According to MACE-MPA-0+D3(BJ) (machine-learned potential), Hg2GeTe4 (I-4) (remark: without LO-TO splitting) has an ω_max(Γ) of 199 cm^-1. According to PET-OMat-S+D3(BJ) (machine-learned potential), RbLiZnS2 (C2/c) has an average volume per atom of 21.7 Å3/atom. According to TM, ZrHfRu2 (P4/mmm) has an average volume per atom of 16.9 Å3/atom. At the ωB97X level, Sc2InAlN4 (P4mm) shows a theoretical smallest direct gap of 6.296 eV. At the AM05 level, YPd2Sn (Fm-3m) shows an electronic density of states near the Fermi level (within about 0.2 eV) of 0.512 states/eV per atom and an average Fermi velocity of 5.109 10⁵ m/s. At the PET-OMat-S (machine-learned potential) level, TiV2 (Fd-3m) shows a C11 of 111.8 GPa, a C12 of 130.5 GPa and a C44 of -0.14 GPa. According to DFT (PBEsol), Zr3InN (Pm-3m) has an E_form of -0.97 eV per atom. According to PET-MAD-S 1.6 (machine-learned potential), KLaPo2 (P63/mmc) has a lowest optical phonon frequency at Γ (imaginary shown as negative) of 23.09 cm^-1. According to DFT (r2SCAN), Sc3AlO (Pmmm) has an E_form of -1.49 eV per atom. When WS2 (P63/mmc) is measured, the thermal conductivity is 2.9 W/(m K) (along c, 295 K, frequency-domain thermoreflectance). At the r2SCAN+D3(BJ) level, 3R-WS2 (R3m) (remark: doubtful: two programs disagree under rev-vdW-DF2) shows a c-axis κ_lat at 300 K of 3.574 W/m·K. According to HSEsol+SOC, Nb2Pd3 (Immm) (-1.5% [010] uniaxial strain) has an electronic density of states near the Fermi level (within about 0.2 eV) of 0.566 states/eV per atom. According to DFT (r2SCAN), NaInF2Cl2 (P4/mmm) has an average volume per atom of 23.0 Å3/atom. According to mTASK, Cu2HgSiSeS2Te (Cm) (-0.5% uniaxial strain along [100]) has a theoretical smallest direct gap of 0.845 eV. According to r2SCAN+D3(BJ), CuIn (P63/mmc) (-3% [1-100] uniaxial strain) has an average volume per atom of 18.1 Å3/atom. According to PET-OMat-S (machine-learned potential), MoNiSi2 (P4/nmm) has a lowest optical phonon frequency at Γ (imaginary shown as negative) of 135.5 cm^-1. At the optB86b-vdW level, TiZr2 (I4/mmm) shows an E_form of 0.07 eV per atom. At the DFT (r2SCAN) level, CaFeO4 (I-4) (cell parameters taken from CaRuO4) shows a total magnetic moment per atom of 0.00 μB/atom. At the r2SCAN+SOC level, RbCsAg3AuSb2 (Cm) shows an average volume per atom of 37.6 Å3/atom. As measured, Zn2SiO4 (R-3) has a formation enthalpy of -1636.7 kJ/mol (298 K). At the MACE-MPA-0 (machine-learned potential) level, Zn2SiO4-II shows an E_form of -2.17 eV per atom. According to PET-OMat-S (machine-learned potential), CoPdAg2In (P3m1) has a C44 of 25.55 GPa, a Poisson's ratio from the Hill-averaged bulk and shear moduli of 0.402, a polycrystalline longitudinal sound velocity of 3.573 km s⁻¹, a transverse elastic wave velocity in the polycrystal of 1.449 km s⁻¹ and an elastic Debye temperature θD of 184.2 K. According to HISS, CaNi2Ge2 (I4/mmm) has a theoretical band gap Eg of 0.00 eV. In the lab, CdCO3 (R-3c) at ambient pressure shows a highest zone-centre phonon of 1393 cm⁻¹ (powder, Raman at ambient conditions). At the DFT (r2SCAN) level, calcite-type CdCO3 (at p = 1.5 GPa) (remark: without LO-TO splitting) shows an ω_max(Γ) of 1414 cm^-1. At the optPBE-vdW level, Cu2SnGeAs4 (I-4) shows an E_form of 0.01 eV per atom. At the TM level, TaRhIr2 (P4/mmm) shows an electronic density of states near the Fermi level (within about 0.2 eV) of 0.372 states/eV per atom and an average Fermi velocity of 6.132 10⁵ m/s. According to r2SCAN+D3(BJ), Sn3S2Se2Te2 (P3m1) has an E_form of -0.33 eV per atom. According to PET-MAD-S 1.6+D3(BJ) (machine-learned potential), Ga2BAs3 (I-4m2) ((001) plane strained biaxially by +1.5%) has an E_strain of 4.089 meV atom⁻¹ and a mean in-plane normal stress in the tension-positive convention of 2.215 GPa. According to r2SCAN+rVV10, Zr2HfNbSe8 (C2/m) (+2% biaxial strain in the (100) plane, other dimensions held) (remark: without LO-TO splitting) has an ω_max(Γ) of 254 cm^-1. At the SCAN+rVV10 level, Cd2SnO4 (C2/m) (remark: doubtful: it includes the strain energy of another functional's geometry) shows an E_form of -1.51 eV per atom. At the DFT (r2SCAN) level, Ti6PdSb (Pm-3) shows an average volume per atom of 16.8 Å3/atom. At the HSE12s level, BeZn5S4Te2 (P3m1) shows a theoretical smallest direct gap of 1.358 eV. As measured, MgNi2Sb (Fm-3m) has a volume of 13.84 Å³/atom (diffraction). According to OFR2, MgNi2Sb (Fm-3m) has an average volume per atom of 14.1 Å3/atom. At the rVV10 level, BiSbAlS4Br (Cm) ((001) plane strained biaxially by -2.4%) shows an average volume per atom of 23.8 Å3/atom.